Q: What does HSE06 give for antiperovskite Ca₃SnO (under biaxial strain of +1.5% in the (110) plane, other dimensions fixed)?
A: The calculated band gap is 0.45 eV.

Q: What does GFN1-xTB (tight binding) give for hcp elemental tin (P6₃/mmc)?
A: The volume is 20.1 Å³ per atom.
Experiment gives Sn (I41/amd) a volume of 27.06 Å³/atom (298 K, diffraction).

Task: estimate the r²SCAN+D3(BJ) result for BiSbP₂Te₆ (Cm) ((100) biaxial strain, ε = -3%).
Answer: energy relative to the unstrained cell 13.22 meV/atom and mean in-plane stress, positive in tension -2.347 GPa

Task: estimate the r2SCAN result for RuCuZn2 (Fm-3m).
Answer: formation energy -0.04 eV per atom

Q: What does PBEsol+DMFT give for LiMgLa₂Ru₂Si₄ (C222) (under biaxial strain of +3% in the (001) plane, other dimensions fixed)?
A: The largest lasting moment of a d shell in the paramagnet is 0.197 μB, the largest instantaneous moment of a d shell is 1.494 μB and the mass enhancement of the quasiparticles is 1.116.

Q: What does PBEsol give for SrHgSn2 (Cmcm)?
A: The calculated band gap is 0.00 eV.

Q: What does BEEF-vdW give for Zr₄TaC₅ (I4/m)?
A: The volume is 12.6 Å³ per atom.

Q: What does PBEsol give for V₆Pt₇ (R3̄m) (remark: doubtful: the cell is unstable against strain in DFT)?
A: The elastic constant C11 is 423.1 GPa, the elastic constant C12 is 153.5 GPa, the elastic constant C13 is 120.4 GPa, the elastic constant C33 is 392.9 GPa and the elastic constant C44 is -60.74 GPa.

Q: What does PBEsol give for In₃AlNAs₃ (P3m1) ((0001) biaxial strain, ε = -1.2%)?
A: The energy relative to the unstrained cell is 2.786 meV/atom and the mean in-plane stress, positive in tension is -1.561 GPa.

Q: What does r2SCAN give for KRb2Ag3O6 (C2/m)?
A: The volume is 16.8 Å³ per atom.

Q: What does r2SCAN give for Sc3TiPd4 (I4/mmm) (-2% biaxial strain in the (001) plane)?
A: The lattice constant a is 4.536 Å, the lattice constant c is 13.38 Å, the density is 7.340 g/cm³, the mean distance to the nearest neighbour is 2.789 Å, the shortest distance from Pd to its first shell of neighbours is 2.766 Å and the longest distance from Pd to its first shell of neighbours is 3.523 Å.

Task: estimate the r2SCAN result for RuNi₄Al₅ (P4/mmm) (+0.75% uniaxial strain parallel to [001]).
Answer: mean transverse strain -0.276 %

Q: What does HSE06 give for Cu2CdO4 (I41/a) (+1.5% biaxial strain in the (001) plane)?
A: The calculated smallest direct gap is 1.748 eV, the energy relative to the unstrained cell is 2.226 meV/atom and the mean in-plane stress, positive in tension is 2.596 GPa.

Task: estimate the PET-OMat-S (machine-learned potential) result for Zr₄Ga₂S (C2/m).
Answer: volume 19.6 Å³ per atom

Q: What does EAM (force field) give for TaPt2Ni (I-4m2) (remark: without LO-TO splitting)?
A: The highest zone-center phonon frequency is 203 cm⁻¹.

Q: What does rMS-RPBEl give for CdIr₂Ga₂ (P4/mbm)?
A: The density of states within about 0.2 eV of the Fermi level is 0.260 states/eV per atom.

Q: What does PBEsol give for HgSiSe (P3m1)?
A: The lattice constant a is 3.681 Å, the lattice constant c is 5.507 Å, the density is 7.907 g/cm³, the mean distance to the nearest neighbour is 2.632 Å, the shortest distance from Se to its first shell of neighbours is 2.545 Å and the longest distance from Se to its first shell of neighbours is 2.545 Å.

Q: What does r2SCAN give for Mg₂HgSnSe₄ (Pmm2)?
A: The volume is 23.1 Å³ per atom.

Task: estimate the AM05 result for Ag₂Se (disilver selenide) (Pn3̄m).
Answer: mean electron effective mass 0.26 electron masses
In experiments on Ag2Se (P212121), the electron mass is 0.32 m_e.

Q: What does optPBE-vdW give for Mn2Ge (P63/mmc) (+2.25% biaxial strain in the (0001) plane, other dimensions held)?
A: The density of states within about 0.2 eV of the Fermi level is 0.951 states/eV per atom, the spin polarisation near the Fermi level is -13.71 % and the largest spin moment on one atom is 2.353 μB.

Task: estimate the PET-MAD-S 1.6 (machine-learned potential) result for Ba₂Cu₂BiAs (P6̄m2) (P6̄m2 ordered phase, 0% dissimilar pairs).
Answer: volume 28.0 Å³ per atom

Task: estimate the PBEsol result for VGe2 (P6222) (-1% biaxial strain in the (0001) plane).
Answer: calculated band gap 0.00 eV

Task: estimate the r2SCAN result for Zr4InBi (Cmmm) (+1% biaxial strain in the (100) plane).
Answer: density of states within about 0.2 eV of the Fermi level 0.617 states/eV per atom, energy relative to the unstrained cell 2.598 meV/atom and mean in-plane stress, positive in tension 1.776 GPa

Task: estimate the LDA result for Ga₄Al₃As₇ (P1).
Answer: formation energy -0.40 eV per atom